Calculated properties

SiC2N4 (Pn-3m), +2.4% biaxial strain in the (111) plane by TASK → median ħω of optical transitions 7.693 eV
LuBiC3N6 (R3, No. 146) by hybrid DFT (HSE06) → computed VBM–CBM gap 3.91 eV
C2Br3N (P21/c, No. 14), at 1.5 GPa by DFT (LDA) → CBM effective mass 2.69 m₀
Al5B2P2As5 (R3m, No. 160) by DFT (r2SCAN) → cell volume per atom 19.6 Å³ per atom
TaNbCo3Al3 (P4mm, No. 99), under biaxial strain of +2% in the (001) plane, other dimensions fixed by DFT (r2SCAN) → computed VBM–CBM gap 0.00 eV
tungsten trioxide (P-421m, No. 113), biaxial ε_∥ = +1.5%, (110) plane by hybrid DFT (HSE06) → lattice constant a 7.569 Å, c lattice constant 3.949 Å, calculated density 6.811 g/cc, average nearest-neighbor distance 1.783 Å, shortest O–X distance (X in the first shell) 1.752 Å, longest center-to-vertex distance in the O coordination polyhedron 2.013 Å [measured: unstrained WO3 (P21/c): density 7.16 g/cm³ (specific gravity)]
iodine (I4/mmm, No. 139), at 6 GPa by HSE06+D3(BJ) → N(E) within ~0.2 eV of E_F 0.338 states/eV per atom, Fermi velocity averaged over the Fermi surface 17.09 10⁵ m/s
ordered Mg0.5Zn0.5Se (Pmc21, No. 26) by LMBJ → computed E_g^dir 3.309 eV
Y3TlC (Pm-3m, No. 221), keeping the Sc3TlC lattice by DFT-PBEsol → ν_H 0.264, longitudinal acoustic velocity (polycrystalline average) 6.017 km s⁻¹, transverse elastic wave velocity in the polycrystal 3.407 km s⁻¹, Debye temperature from elastic constants 429.0 K
YLiO2 (P63/mmc, No. 194) by PBEsol+U → CBM effective mass 0.49 m₀
CsMg3CdSb3 (Pmm2, No. 25) by DFT (r2SCAN) → cell volume per atom 32.4 Å³ per atom
BaSi7P10 (P1, No. 1) by PET-OMat-S (machine-learned potential) → incompressibility 51 GPa
FeCo8 (I4/mmm, No. 139), ε = +2% along [100], all other strain components zero by DFT-PBEsol → N(E) within ~0.2 eV of E_F 1.061 states/eV per atom, DOS spin polarization near E_F -70.72 %, highest spin magnetic moment among all atomic sites 2.579 μ_B, uniaxial stress (+ tensile, − compressive) 7.451 GPa
lutetium monotelluride (P-6m2, No. 187), keeping the HfTe lattice by DFT (LDA) → N(E) within ~0.2 eV of E_F 0.902 states/eV per atom, Fermi velocity averaged over the Fermi surface 3.963 10⁵ m/s
Mg2Zn2Se3Te (P3m1, No. 156) by BEEF-vdW → CBM effective mass 0.13 m₀
Au2HfSe3 (C2/m, No. 12) by DFT (r2SCAN) → CBM effective mass 0.54 m₀
Ti2FePtCo2Al2 (P-4m2, No. 115) by DFT-PBEsol → cell volume per atom 12.7 Å³ per atom
Co2CuIn4 (C2/m, No. 12) by DFT (r2SCAN) → mean first-shell distance ⟨R⟩ for the In site 2.949 Å
Mn2Rh3P (P-3m1) by PBEsol+SOC → N(E) within ~0.2 eV of E_F 0.733 states/eV per atom, highest spin magnetic moment among all atomic sites 3.626 μ_B, maximum absolute local orbital moment 0.023 μ_B
MgSc5Ni3Au3 (Imm2, No. 44) by hybrid DFT (HSE06) (remark: doubtful: it includes the strain energy of another functional's geometry) → enthalpy of formation -0.60 eV per atom
magnesium metasilicate post-perovskite (Cmcm, No. 63), at 3 GPa by hybrid DFT (HSE06) → computed VBM–CBM gap 7.28 eV [measured: MgSiO3 (enstatite, Pbca) at ambient pressure: band gap 8.8 eV (300 K, normal-incidence specular reflectance)]
RbKTiCl6 (I-4, No. 82) by PET-OMAD-S+D3(BJ) (machine-learned potential) (remark: without LO-TO splitting) → highest Γ-point phonon frequency 338 cm-1
In2Ga2S3Te (Pm, No. 6) by DFT (r2SCAN) → computed E_g^dir 1.466 eV
SrTi2O4 (Cmcm, No. 63), keeping the CaTi2O4 lattice by mBEEF → computed VBM–CBM gap 0.00 eV
Pb4CdSe2Te3 (R3m) by GAM (remark: doubtful) → CBM effective mass 0.25 m₀
CaIn2GeO6 (R-3, No. 148), R-3 atomic arrangement with 40% mixed pairs by hybrid DFT (HSE06) → computed VBM–CBM gap 3.94 eV
potassium niobate (Pm-3m, No. 221), at 8 GPa by hybrid DFT (HSE06) → lattice constant a 3.933 Å, calculated density 4.913 g/cc, average nearest-neighbor distance 2.129 Å, shortest K–X distance (X in the first shell) 2.781 Å, longest center-to-vertex distance in the K coordination polyhedron 2.781 Å, volumetric strain -3.590 % [measured: KNbO3 (cubic perovskite, Pm-3m) at ambient pressure: density 4.634 g/cm³ (calculated from crystal structure); KNbO3 (perovskite, Pm-3m) at ambient pressure: a = 4.007 Å (single lattice constant given, cubic cell implied)]
HfV2C2 (Immm, No. 71) by hybrid DFT (HSE06) → lowest optical-branch frequency at the BZ center (negative for an imaginary mode) 160.2 cm-1
C3H6N8 (P-1, No. 2), at 0.5 GPa by r²SCAN+D3(BJ) (remark: doubtful) → hole effective mass (harmonic mean over directions) 2.615 m₀
La2Fe2O3S2 (I4/mmm, No. 139), spin-polarized, FM by DFT-PBEsol → N(E) within ~0.2 eV of E_F 0.568 states/eV per atom, DOS spin polarization near E_F -18.35 %, highest spin magnetic moment among all atomic sites 2.947 μ_B [measured: La2Fe2O3S2 (anti-Sr2MnO2Mn2Sb2 type, tetragonal, I4/mmm): ordered moment 3.3 μB (for Fe, 1.8 K, neutron powder diffraction)]
AgCrRh2 (P4/mmm) by DFT-PBEsol → cell volume per atom 13.7 Å³ per atom
Ag2YGaGeO6 (C2) by MACE-MPA-0 (machine-learned potential) → shear modulus (VRH average) 31.37 GPa, modulus of elasticity (Hill average) 84.29 GPa, ν_H 0.344, longitudinal acoustic velocity (polycrystalline average) 4.882 km s⁻¹, transverse elastic wave velocity in the polycrystal 2.383 km s⁻¹, Debye temperature from elastic constants 324.3 K